Calculated properties

According to HSEsol, cubic Rh<sub>2</sub>Sb [Fm-3m, no. 225] has a calculated band gap of 0.0 eV.

According to HSE06 hybrid DFT, orthorhombic Al<sub>2</sub>Ga<sub>2</sub>Sb<sub>3</sub>As [Pmm2, no. 25] has a calculated band gap of 0.9 eV.

At the DFT-LDA level, trigonal SnHfSe<sub>3</sub>Te [P3m1, no. 156] shows a calculated band gap of 0.0 eV.

According to MN12-SX, cubic InAuHf [F-43m, no. 216] has a calculated band gap of 0.8 eV.

According to HSE06 hybrid DFT, tetragonal Al<sub>4</sub>InSb<sub>5</sub> [I-4, no. 82] has a calculated band gap of 1.7 eV.

At the HSE06 hybrid DFT level, PtCoO2 [R-3m] (+2.4% biaxial strain in the (0001) plane) shows a calculated band gap of 0.0 eV. Experiment gives unstrained PtCoO2 (delafossite 3R, R-3m) a band gap of 0 eV (metallic, no gap).

According to HSE06+D3, In2AlGaS2Se2 [Pm] has a calculated band gap of 2.0 eV.

At the r2SCAN meta-GGA level, wurtzite zinc telluride (P = 0.5 GPa) shows a calculated band gap of 1.9 eV. When ZnTe (P63mc) is measured, the band gap is 2.3 eV (nanostructure, micro-photoluminescence of single nanowires at room temperature).

At the DD-RSH-CAM level, monoclinic Al<sub>3</sub>GaPSb<sub>3</sub> [Pm, no. 6] shows a calculated band gap of 1.1 eV.

At the rVV10 level, monoclinic Hf<sub>3</sub>Se<sub>4</sub>Te<sub>2</sub> [C2/m, no. 12] ((100) biaxial strain, ε = -3%) shows a calculated band gap of 0.0 eV.

At the HSE06 hybrid DFT level, cubic Ga<sub>4</sub>Sb<sub>3</sub>P [P-43m, no. 215] (-1.5% [111] uniaxial strain) shows a calculated band gap of 0.5 eV.

At the SG4 level, tetragonal tantalum monophosphide (TaP) [I4<sub>1</sub>md, no. 109] (-1.6% [110] uniaxial strain) shows a calculated band gap of 0.0 eV. As measured, unstrained TaP (I41md) has a band gap of 0 eV (metallic, no gap).